Calculated properties

With revPBE, we obtain for α-manganese molybdate a lattice parameter a of 10.675 Å, a lattice parameter b of 9.731 Å, a c-axis length of 7.222 Å and a beta of 105.64 degrees. When it is measured, a = 10.469, b = 9.516, c = 7.143 Å (single crystal, single-crystal X-ray diffraction, on the paper's own axes).